{"formula": "PbZnCu2Se4", "sg": "No. 82", "case": "pressurized to 6 GPa", "xc": "HISS", "remark": "doubtful", "computed bandgap energy [eV]": 0.65}
{"formula": "W2O3", "sg": "No. 167", "xc": "HSE06", "computed bandgap energy [eV]": 0.00}
{"formula": "SrLi2GeS2Se2", "sg": "C2", "case": "+1% biaxial strain in the (001) plane", "xc": "PBEsol", "computed bandgap energy [eV]": 1.44}
{"formula": "Al2InSc2N5", "sg": "No. 166", "case": "pressurized to 12 GPa", "xc": "HSE06", "computed bandgap energy [eV]": 1.93}
{"formula": "Sn2SrTeS2", "sg": "No. 5", "xc": "RS-DDH", "computed bandgap energy [eV]": 0.62}
{"formula": "ZrRb2Cl2Br4", "sg": "No. 12", "xc": "PBEsol", "computed bandgap energy [eV]": 2.84}
{"formula": "KNa2VSe4", "sg": "I-42m", "xc": "PBEsol", "computed bandgap energy [eV]": 0.85}
{"formula": "TiAg3F7", "sg": "No. 8", "xc": "mTASK", "computed bandgap energy [eV]": 3.21}
{"formula": "MgCdHg3Te5", "sg": "R3m", "xc": "HISS", "computed bandgap energy [eV]": 0.86}
{"formula": "At2Cl", "sg": "No. 5", "case": "lattice fixed to that of At2Br", "xc": "LDA", "computed bandgap energy [eV]": 0.45}
{"formula": "KBC", "sg": "P63/mmc", "xc": "SG4", "remark": "doubtful: the gap is so narrow that the bands may be crossed or inverted", "computed bandgap energy [eV]": 0.07}
{"formula": "Zr3N2", "sg": "No. 166", "case": "uniaxial strain ∥ [1-100]: -1.2%", "xc": "HSEsol", "computed bandgap energy [eV]": 0.00}
{"formula": "ZrLa2BaO6", "sg": "No. 146", "xc": "HSE06", "computed bandgap energy [eV]": 5.47}
{"formula": "dolomite-type MgSrC2O6", "xc": "PBEsol", "computed bandgap energy [eV]": 4.95}
{"formula": "Al2Mg2S3Te2", "sg": "No. 164", "case": "-0.8% biaxial strain parallel to (0001)", "xc": "rVV10", "computed bandgap energy [eV]": 1.95}
{"formula": "AgTi4C2Sb", "sg": "No. 187", "xc": "HSE06", "computed bandgap energy [eV]": 0.00}
{"formula": "SnCo2Ge2", "sg": "No. 164", "case": "lattice fixed to that of Co2GaGe2", "xc": "HSEsol", "computed bandgap energy [eV]": 0.00}
{"formula": "Rh2CaGe2", "sg": "No. 139", "xc": "HSE06", "computed bandgap energy [eV]": 0.00}
{"formula": "CdMg3ZnS2Te3", "sg": "Cm", "case": "-1.6% biaxial strain in the (001) plane", "xc": "r2SCAN", "computed bandgap energy [eV]": 1.70}
{"formula": "HgCdSeTe", "sg": "No. 24", "xc": "r2SCANh", "computed bandgap energy [eV]": 0.60}
{"formula": "CuVTiTa", "sg": "No. 40", "xc": "PBEsol", "computed bandgap energy [eV]": 0.00}
{"formula": "Gd3As2Bi", "sg": "No. 164", "xc": "HSE06", "computed bandgap energy [eV]": 0.00}
{"formula": "GeSi2", "sg": "P-3m1", "case": "+1% biaxial strain in the (0001) plane, other dimensions held", "xc": "GLLB-SC", "computed bandgap energy [eV]": 0.95}
{"formula": "Na3H2F", "sg": "No. 71", "case": "pressurized to 1.5 GPa", "xc": "HSEsol+SOC", "computed bandgap energy [eV]": 4.88}
{"formula": "Cd3Zn3SeTe5", "sg": "No. 156", "xc": "LDA", "computed bandgap energy [eV]": 0.22}
{"formula": "In3Al2P4Sb", "sg": "Imm2", "case": "+1.6% uniaxial strain along [100], other dimensions held", "xc": "LDA", "computed bandgap energy [eV]": 0.52}
{"formula": "AlIn3GeO8", "sg": "Cm", "xc": "HSE06", "computed bandgap energy [eV]": 3.00}
{"formula": "stannite CdCu2SiTe4", "case": "+2% biaxial strain parallel to (110)", "xc": "WC", "remark": "doubtful: the gap is so narrow that the bands may be crossed or inverted", "computed bandgap energy [eV]": 0.14}
{"formula": "Ga2Cd", "sg": "No. 141", "xc": "PBEsol", "computed bandgap energy [eV]": 0.00}
{"formula": "AlBP2", "sg": "No. 8", "xc": "HSE12s", "computed bandgap energy [eV]": 1.25}
{"formula": "In2Ga3N5", "sg": "I-4m2", "xc": "PBEsol", "computed bandgap energy [eV]": 0.46, "lab value": "In2Ga3N5 (alloy, P63mc): band gap = 2.05 eV (film, optical transmission)"}
{"formula": "Mg2CdZnSeS3", "sg": "Cm", "xc": "vdW-DF-C09", "computed bandgap energy [eV]": 1.84}